First-principles data

PET-OMAD-S (machine-learned potential) predicts that BaCuTiO4 in I4mm (at 8 GPa) has a volume of 11.8 Å³/atom.
DFT-PBEsol predicts that monoclinic InGa5N6 in Cm, no. 8 (-0.5% biaxial strain in the (001) plane) has a volume of 11.9 Å³/atom.
PET-OMat-S (machine-learned potential) predicts that orthorhombic ordered Sn0.5Si0.5O2 in Pmmm, no. 47 (at 10 GPa) has a volume of 10.0 Å³/atom.
PET-OMat-S (machine-learned potential) predicts that orthorhombic Ag2NiSn in Pmn21, no. 31 has a volume of 17.0 Å³/atom.
DFT-PBE predicts that orthorhombic tridymite (silica) in C2221, no. 20 (-3% uniaxial strain along [010]) has a volume of 15.6 Å³/atom. As measured, unstrained SiO2 (C2221) has a volume of 15.08 Å³/atom (diffraction).
PET-MAD-S 1.6 (machine-learned potential) predicts that orthorhombic NbWTi2O8 in Imm2, no. 44 (+2% uniaxial strain along [010]) has a volume of 11.1 Å³/atom.
PET-OMat-S+D3(BJ) (machine-learned potential) predicts that Janus SnSSe has a volume of 24.3 Å³/atom.
DFT-PBEsol predicts that half-Heusler ZrCoBi has a volume of 19.3 Å³/atom.
DFT-PBEsol gives orthorhombic MnCoNi2 in Pmmm, no. 47 (+0.5% biaxial strain in the (010) plane) a volume of 10.7 Å³/atom.
DFT-PBEsol gives tetragonal PbAl2ZrO6 in I-42m, no. 121 (at 10 GPa) a volume of 9.9 Å³/atom.
PET-OMat-S+D3(BJ) (machine-learned potential) predicts that rock-salt calcium sulfide has a volume of 22.4 Å³/atom. Experimentally, it has a volume of 23.03 Å³/atom (diffraction).
DFT-PBEsol predicts that rhombohedral ScInB2O6 in R-3, no. 148 (-2.4% uniaxial strain along [1-100]) has a volume of 10.2 Å³/atom.
DFT-PBE gives rhombohedral PbB2GeO6 in R-3, no. 148 (-1% biaxial strain in the (0001) plane) a volume of 11.3 Å³/atom.
PET-OMAD-S (machine-learned potential) gives Na3Hg2 in P4/mbm a volume of 27.6 Å³/atom. Experimentally, Na3Hg2 (P42/mnm) has a volume of 28.31 Å³/atom (diffraction).
rSCAN gives orthorhombic ordered InTe0.5S0.5 in Fmmm, no. 69 a volume of 30.2 Å³/atom.
SevenNet-l3i5 (machine-learned potential) gives monoclinic Ga6AlN7 in C2/m, no. 12 (+1% biaxial strain in the (100) plane) a volume of 9.6 Å³/atom.